BLYP run on tetragonal ScHfCu(110) surface in I4mm, 4.4 Å thick finished: average DOS within approximately ±0.2 eV of the Fermi level = 1.057 states/eV per atom
HISS run on hexagonal MgGa2(0001) surface in P63/mmc, 10.2 Å thick finished: average DOS within approximately ±0.2 eV of the Fermi level = 0.265 states/eV per atom
r²SCAN+SOC run on trigonal Li2UN2 in P-3m1 finished: average DOS within approximately ±0.2 eV of the Fermi level = 0.288 states/eV per atom, largest local spin magnetic moment μ_spin = 1.848 μ_B, largest orbital moment magnitude on any atom = 1.229 μ_B
DFT (LDA) run on tetragonal PtNi4(110) surface in I4/m, 4.0 Å thick finished: average DOS within approximately ±0.2 eV of the Fermi level = 2.156 states/eV per atom, near-EF spin polarization = -64.17 %, largest local spin magnetic moment μ_spin = 0.742 μ_B
DFT-HSE06 run on tetragonal YCo2Si2(100) surface in I4/mmm, 5.7 Å thick (remark: doubtful) finished: average DOS within approximately ±0.2 eV of the Fermi level = 0.434 states/eV per atom
DFT-r2SCAN run on tetragonal YPtAu2(100) surface in I4/mmm, 4.1 Å thick (remark: doubtful) finished: average DOS within approximately ±0.2 eV of the Fermi level = 0.549 states/eV per atom
DFT-HSE06 run on AuSn4, (010) film, about 12 Å thick, with In for the outermost Sn (remark: doubtful) finished: average DOS within approximately ±0.2 eV of the Fermi level = 0.395 states/eV per atom
OFR2 run on monoclinic NbWMoSe6 in Cm finished: average DOS within approximately ±0.2 eV of the Fermi level = 0.413 states/eV per atom
DFT-PBEsol run on rhombohedral CaSn2Bi2 in R-3m finished: average DOS within approximately ±0.2 eV of the Fermi level = 0.098 states/eV per atom
DFT-r2SCAN run on tetragonal Nb2Au(100) surface in P4/nmm, 8.4 Å thick finished: average DOS within approximately ±0.2 eV of the Fermi level = 0.677 states/eV per atom
SOGGA run on tetragonal NdCuGa3 in I4mm finished: average DOS within approximately ±0.2 eV of the Fermi level = 1.253 states/eV per atom, near-EF spin polarization = 74.98 %, largest local spin magnetic moment μ_spin = 3.045 μ_B; vs measured: ordered moment 2.33 μB (single crystal, for Nd, 0.3 K, single-crystal neutron diffraction)
DFT-r2SCAN run on orthorhombic V5Cu(010) surface in Cmmm, 6.0 Å thick finished: average DOS within approximately ±0.2 eV of the Fermi level = 1.840 states/eV per atom
DFT-PBEsol run on orthorhombic LaBi2Sb2(001) surface in Cmcm, 7.1 Å thick finished: average DOS within approximately ±0.2 eV of the Fermi level = 0.564 states/eV per atom
DFT-PBEsol run on YRhSb in F-43m finished: average DOS within approximately ±0.2 eV of the Fermi level = 1.034 states/eV per atom, mean carrier speed at the Fermi energy = 3.295 10⁵ m/s, Voigt–Reuss–Hill shear modulus = 44.16 GPa, isotropic Young's modulus in the Voigt–Reuss–Hill (VRH) scheme = 116.8 GPa, elastic modulus C11 = 188.1 GPa, elastic modulus C12 = 70.98 GPa
DFT-PBEsol run on RuRh2Pd in P4/mmm, (110) surface, 7.6 Å film finished: average DOS within approximately ±0.2 eV of the Fermi level = 1.309 states/eV per atom
r²SCAN+SOC run on CaRh2Si2 in I4/mmm, (100) surface, 8.1 Å film finished: average DOS within approximately ±0.2 eV of the Fermi level = 0.400 states/eV per atom
HSE12 run on cubic TaGe(001) surface in P213, 10.2 Å thick finished: average DOS within approximately ±0.2 eV of the Fermi level = 0.236 states/eV per atom
DFT-r2SCAN run on Ti3GaAl2, (100) film, ~8 Å thick ({112} of the parent tetragonal lattice), outermost Al replaced by Sn finished: average DOS within approximately ±0.2 eV of the Fermi level = 0.816 states/eV per atom
DFT-r2SCAN run on rhombohedral Au3Cu(11-20) surface in R-3m, 5.7 Å thick (remark: doubtful) finished: average DOS within approximately ±0.2 eV of the Fermi level = 0.274 states/eV per atom
DFT-HSE06 run on Ta3Mo in P21/m, (010) surface, 6.9 Å film finished: average DOS within approximately ±0.2 eV of the Fermi level = 0.765 states/eV per atom
r²SCAN+SOC run on Np2Pt2In in P4/mbm, (100) surface, 3.8 Å film finished: average DOS within approximately ±0.2 eV of the Fermi level = 0.814 states/eV per atom, largest local spin magnetic moment μ_spin = 3.899 μ_B, largest orbital moment magnitude on any atom = 1.410 μ_B
DFT-HSE06 run on W2Mo3 in I4/mmm finished: average DOS within approximately ±0.2 eV of the Fermi level = 0.374 states/eV per atom
DFT-HSE06 run on monoclinic Ta3WMo(010) surface in C2/m, 4.5 Å thick finished: average DOS within approximately ±0.2 eV of the Fermi level = 0.918 states/eV per atom
DFT-r2SCAN run on orthorhombic Ni2InTe(010) surface in Pbcm, 10.2 Å thick finished: average DOS within approximately ±0.2 eV of the Fermi level = 0.619 states/eV per atom